Simulation summary

dicesium cerium hexachloride (space group Fm3̄m); DFT-HSE06; V/N 35.8 Å^3/atom [observed: Cs2CeCl6 (P-3m1): volume 32.48 Å³/atom (diffraction)]
titanium tantalum phosphide (Ti$_2$TaP) (space group Cmcm); MACE-MPA-0 (machine-learned potential); V/N 15.4 Å^3/atom
Zr6IrBi2 (space group P-62m); DFT-PBEsol; V/N 22.0 Å^3/atom
silver oxide (Ag$_3$O$_2$) (space group R-3m); DFT-PBEsol; V/N 15.9 Å^3/atom
O4 Sb1 Sc1 (space group P2$_1$/c); SevenNet-l3i5 (machine-learned potential); V/N 12.2 Å^3/atom
Ni4In2SnBi5 (space group P-42m); DFT-HSE06; V/N 22.3 Å^3/atom
Al5 Co1 Cu1 Ni1 Pt2 (space group Amm2); DFT-HSE06; V/N 13.3 Å^3/atom
S4 Sb1 V1 (space group C2/m); rVV10; V/N 21.4 Å^3/atom
Fe3Co3Ni (space group Fmm2); DFT-r2SCAN; V/N 11.2 Å^3/atom
Pd-Pt-Sn compound PdPt$_3$Sn$_8$ (space group Pm-3m); DFT-PBEsol; V/N 22.5 Å^3/atom
Al3 Ga1 P4 S12 Se4 (space group P1); DFT-r2SCAN; V/N 23.7 Å^3/atom
Ta-Nb-Au compound TaNbAu$_4$ (space group Cmmm); BEEF-vdW; V/N 17.8 Å^3/atom
alpha-cristobalite SiO2 (space group P41212); non-SCC DFTB (tight binding); V/N 13.5 Å^3/atom [observed: volume 14.27 Å³/atom (diffraction)]
Mg-Y-Ni-Ga compound MgYNi$_2$Ga$_2$ (space group P-3m1); DFT-PBEsol; V/N 16.2 Å^3/atom
magnesium manganese zinc selenide (MgMn$_2$Zn$_3$Se$_6$) (space group P-62m); SevenNet-0 (machine-learned potential); V/N 23.3 Å^3/atom
calcium palladium gallium silicide (CaPdGa$_2$Si) (space group C2); DFT-PBEsol; V/N 17.8 Å^3/atom